DFT results

Q: What does DFT-PBE give for KBiO$_{2}$ in R$\bar{3}$m?
A: The lattice parameter along the a axis is 3.621 Å, the c-axis length is 18.93 Å, the D$_{calc}$ is 6.491 g/cm3 and the nearest-neighbor distance averaged over all atoms is 2.542 Å.

Q: What does PET-OMAD-S (machine-learned potential) give for In$_{6}$P$_{5}$As in Cm?
A: The Hill-averaged shear modulus G$_{H}$ is 30.73 GPa, the aggregate Young's modulus Y (VRH) is 79.31 GPa, the Poisson's ratio from the Hill-averaged bulk and shear moduli is 0.290, the Vickers hardness H$_{V}$ from an empirical formula is 4.640 GPa, the longitudinal sound speed in the polycrystalline material is 4.600 km s⁻¹ and the S-wave velocity of the polycrystalline material is 2.500 km s⁻¹.

Task: estimate the DFT-r2SCAN result for PbZnSTe in R3m.
Answer: electron effective mass m* 0.51 m_0

Task: estimate the PET-OMAD-S (machine-learned potential) result for Co$_{3}$NiSi$_{8}$ in Pmmm ((001) biaxial strain, ε = +2%).
Answer: strain-induced change in total energy 9.532 meV atom⁻¹ and average in-plane normal stress (+ tensile, − compressive) 5.644 GPa

Q: What does PBE0@PBE give for Na6Cl5Br in Cmmm (-1% biaxial strain in the (010) plane)?
A: The computed bandgap energy is 6.87 eV.

Task: estimate the DFT-HSE06 result for AlN in Fm$\bar{3}$m.
Answer: computed E$_{g}$ (direct) 7.335 eV
In experiments on AlN (F-43m), the smallest direct gap is 5.93 eV (film, spectroscopic ellipsometry).

Q: What does PBE+U give for NaMn$_{2}$Ga$_{3}$O$_{8}$ in Pmna?
A: The maximum spin magnetic moment on a single atom is 3.980 μ_B.

Q: What does DFT-PBEsol give for HfVO4 in Pmn21?
A: The cell volume per atom is 12.5 A^3/atom.

Task: estimate the PBE+D3(BJ) result for GaVTe4 in P2/m (-0.5% uniaxial strain along [001]).
Answer: lattice parameter along the a axis 6.333 Å, lattice constant b 3.366 Å, c-axis length 7.235 Å, D$_{calc}$ 6.835 g/cm3, nearest-neighbor distance averaged over all atoms 2.714 Å and d$_{min}$(V–first shell) 2.675 Å

Q: What does PET-OMat-S+D3(BJ) (machine-learned potential) give for LaAgSeTe in R3m?
A: The cell volume per atom is 27.5 A^3/atom.

Task: estimate the DFT-PBEsol result for WReO6 in P4/mmm (at 3 GPa).
Answer: cell volume per atom 13.3 A^3/atom

Q: What does PBE+D4 give for cubic diamond (C) ((001) biaxial strain, ε = -1.5%)?
A: The harmonic average of the effective mass of holes over crystal directions is 0.337 m_0, the strain-induced change in total energy is 9.521 meV atom⁻¹ and the average in-plane normal stress (+ tensile, − compressive) is -18.52 GPa.
In the lab, C (diamond, Fd-3m) shows a hole mass of 1.1 m_e (single crystal, effective mass from Hall data, natural p-type, Hall measurements).